Calculated properties

## Fe2CoNiB2 (Pma2)
PBEsol results
net spin moment: 0.71 Bohr magnetons per atom

## NiVMoO$_7$ (nickel vanadium molybdenum oxide) (P$\bar{1}$)
r²SCAN results
net spin moment: 0.30 Bohr magnetons per atom

## AgCo$_2$Ni intermetallic (Pmm2), lattice fixed to that of RhCo$_2$Ni
PBE results
net spin moment: 0.98 Bohr magnetons per atom

## FePtNi$_6$ intermetallic (Fm$\bar{3}$m), uniaxial strain ε = -3% along [111]
PBEsol results
net spin moment: 0.86 Bohr magnetons per atom

## MnCoNi$_6$ intermetallic (P4/mmm)
LDA results
net spin moment: 0.51 Bohr magnetons per atom

## AlBi₂FeO₆ (C2/m)
r²SCAN results
net spin moment: 0.25 Bohr magnetons per atom

## Ni (Im-3m)
PBEsol results
net spin moment: 0.52 Bohr magnetons per atom
measured: Ni (bcc, Im-3m): saturation moment per atom = 0.52 μB (film under 3.5 nm thick on GaAs(001))

## RuCrN$_2$ (ruthenium chromium nitride) (P3m1), lattice fixed to that of RuWN$_2$
PBEsol results
net spin moment: 0.41 Bohr magnetons per atom

## CoAuAg$_2$ intermetallic (Pmm2), FM ordering
PBE results
net spin moment: 0.42 Bohr magnetons per atom

## MnCoPdNi intermetallic (Pmmm)
LDA results
net spin moment: 1.36 Bohr magnetons per atom

## V$_2$STe$_2$ (P3m1), ε$_{biax}$ = -3.6% in the (0001) plane
PBE results
net spin moment: 0.00 Bohr magnetons per atom

## ZrFe6Ge6 (P6/mmm), spins alternating (0001) planes
PBE results
net spin moment: 0.00 Bohr magnetons per atom

## LuV$_3$O$_9$ (lutetium vanadium oxide) (P2$_1$/m)
r²SCAN results
net spin moment: 0.00 Bohr magnetons per atom

## LuNi5 (P6/mmm)
LDA (VWN) results
net spin moment: 0.22 Bohr magnetons per atom

## RuCoNi$_3$Al$_5$ intermetallic (Amm2), uniaxial strain ε = +3% along [010]
r²SCAN+rVV10 results
net spin moment: 0.15 Bohr magnetons per atom

## Mo$_3$VS$_8$ (molybdenum vanadium sulfide) (P$\bar{6}$m2)
PBE+D3(BJ) results
net spin moment: 0.07 Bohr magnetons per atom

## Li$_3$V$_3$ZnO$_8$ (lithium vanadium zinc oxide) (C2/m)
PBE+U results
net spin moment: 0.13 Bohr magnetons per atom

## CoAg3 (P-6m2)
LDA results
net spin moment: 0.43 Bohr magnetons per atom

## iron monostannide (P6/mmm), lattice fixed to that of FeGe
LDA results
net spin moment: 0.58 Bohr magnetons per atom

## Y$_3$Mn$_6$NiC$_2$ (yttrium manganese nickel carbide) (P6$_3$/mmc)
PBE results
net spin moment: 1.05 Bohr magnetons per atom

## NaLaRu$_2$O$_6$ (sodium lanthanum ruthenium oxide) (Amm2), ε$_{biax}$ = +3% in the (001) plane
PBE results
net spin moment: 0.14 Bohr magnetons per atom

## SrCo$_2$P$_2$ (strontium cobalt phosphide) (I4/mmm), uniaxial strain ε = +1.6% along [001]
LDA results
net spin moment: 0.00 Bohr magnetons per atom

## cubic BaFeO$_3$, under biaxial strain of +1% in the (001) plane, other dimensions fixed
PBEsol results
net spin moment: 0.71 Bohr magnetons per atom
measured: unstrained BaFeO3 (cubic perovskite, Pm-3m): saturation moment per atom = 0.7 μB (powder, in a saturating field, magnetisation)

## SbVBi$_2$I$_2$ (P$\bar{6}$m2), lattice fixed to that of SbTaBi$_2$I$_2$
LAK results
net spin moment: 0.47 Bohr magnetons per atom